Calculated properties

Task: estimate the r2SCAN result for the (231) surface plane of Au4Ti (I4/m, no. 87).
Answer: surface energy 1.28 J/m²

Task: estimate the r²SCAN+rVV10 result for the (100) surface plane of rock-salt PbPo.
Answer: ionization potential 4.61 eV

Q: What does HSE06 give for P4S9 (P21/c)?
A: The calculated least direct gap is 3.52 eV.

Q: What does r2SCAN give for B2Mn5Si (I4/mcm, no. 140)?
A: The volume is 10.1 Å³ per atom.

Task: estimate the PBEsol result for GaGdGe2Zn (P3m1, no. 156).
Answer: volume 20.2 Å³ per atom

Q: What does r2SCAN give for BLiO4Si (I-4, no. 82)?
A: The volume is 9.4 Å³ per atom.
Measurements on it find a volume of 9.29 Å³/atom (diffraction).

Task: estimate the r2SCAN result for Al3FeNb2 (P63/mmc, no. 194).
Answer: largest atomic moment 2.32 μB, magnetisation 0.00 T, size of the spin polarisation at Fermi level 0.00 % and lead of parallel spins over the best other order -79 meV per magnetic atom

Q: What does rev-vdW-DF2 give for As2TeSe2 (C2/m)?
A: The net moment is 0.00 μB per atom.

Q: What does G0W0 with the Wannier-Mott model (from r²SCAN) give for spinel In2O4Zn (Fd-3m, no. 227) (remark: with the binding by the Wannier-Mott model)?
A: The calculated optical gap by G0W0 and the Bethe-Salpeter equation is 3.15 eV.

Q: What does r2SCAN give for WZ InP?
A: The shear modulus is 34 GPa and the Young's modulus is 87 GPa.
Experiment gives InP (F-43m) a shear modulus of 33 GPa and a Young's modulus of 86 GPa.

Q: What does r2SCAN give for the (01-11) surface plane of Ag2Pt (P-3m1, no. 164)?
A: The work function is 4.74 eV.

Q: What does r2SCAN give for Ca2MnO4 (I4/mmm, no. 139)?
A: The net moment is 0.00 μB per atom.

Task: estimate the r2SCAN result for MgCu4Sn-type GdMgNi4.
Answer: largest atomic moment 7.10 μB, magnetisation 0.88 T, size of the spin polarisation at Fermi level 53 % and lead of parallel spins over the best other order 20 meV per magnetic atom

Q: What does the RPA on the volume (on r²SCAN's orbitals) give for CsLiCl2 (P4/nmm)?
A: The volume by the RPA is 27.66 Å³ per atom.

Q: What does r2SCAN give for Au3BaSb (Cmcm, no. 63)?
A: The energy of formation is -0.62 eV per atom.

Task: estimate the the RPA on the spins' coupling (on r²SCAN+U's orbitals) result for CoCsK2O2 (I4/mmm, no. 139) (remark: too small to rank the orders).
Answer: lead of parallel spins by the RPA -3 meV per magnetic atom